Calculated properties

DFT-PBEsol gives InAlCO (space group P3m1) (+2.4% biaxial strain in the (0001) plane) an atomic volume of 14.0 A^3/atom.
PBE+D3(BJ) gives CrMoO$_6$ (space group Pm, #6) an atomic volume of 14.9 A^3/atom.
SevenNet-0 (machine-learned potential) gives α-manganese sulfate (+1.6% [010] uniaxial strain) an atomic volume of 12.8 A^3/atom. Experiment gives unstrained MnSO4 (Cmcm) a volume of 12.09 Å³/atom (diffraction).
PBE+D3(BJ) gives 1T-niobium ditelluride (space group P$\bar{3}$m1, #164) an atomic volume of 25.1 A^3/atom. In the lab, NbTe2 (C2/m) shows a volume of 26.20 Å³/atom (diffraction).
GFN1-xTB (tight binding) gives SnSi$_2$ (space group P3m1, #156) an atomic volume of 25.1 A^3/atom.
PBE+D3(BJ) gives GeSi$_2$O$_6$ (space group C222, #21) (-0.75% [001] uniaxial strain) an atomic volume of 14.6 A^3/atom.
DFT-r2SCAN predicts that CuSrSb (space group P6$_3$/mmc, #194) (-2% [0001] uniaxial strain) has an atomic volume of 25.8 A^3/atom.
WC gives NiCoRu$_2$ (space group P2/m, #10) an atomic volume of 12.5 A^3/atom.
DFT-PBE predicts that BaSrHgAs2 (space group P3m1) has an atomic volume of 32.4 A^3/atom.
DFT-PBEsol gives GeSi3 (space group Cmcm) (+1.5% uniaxial strain along [001]) an atomic volume of 20.9 A^3/atom.
DFT-PBE predicts that cubic Ag2O (space group Pn-3m) has an atomic volume of 18.7 A^3/atom. Experiment gives it a volume of 17.50 Å³/atom (diffraction).
DFT-PBEsol predicts that ordered Sn$_{0.5}$Si$_{0.25}$Ge$_{0.25}$Se$_2$ (space group Pmmm, #47) has an atomic volume of 24.9 A^3/atom.